formula & symmetry & system & method & cell volume per atom [A^3/atom] & experimental value \\
\hline
hexagonal AuC$_{6}$ & P6/mmm & at 3 GPa & PET-OMAD-S (machine-learned potential) & 11.3 & - \\
theta-tantalum nitride & - & - & PW91 & 10.9 & volume = 10.78 Å³/atom (diffraction) \\
rhombohedral TlScTe$_{2}$ & R$\bar{3}$m & - & PET-OMat-S (machine-learned potential) & 32.2 & - \\
cubic vanadium nitride & - & - & PBE & 8.8 & volume = 8.82 Å³/atom (293 K, diffraction) \\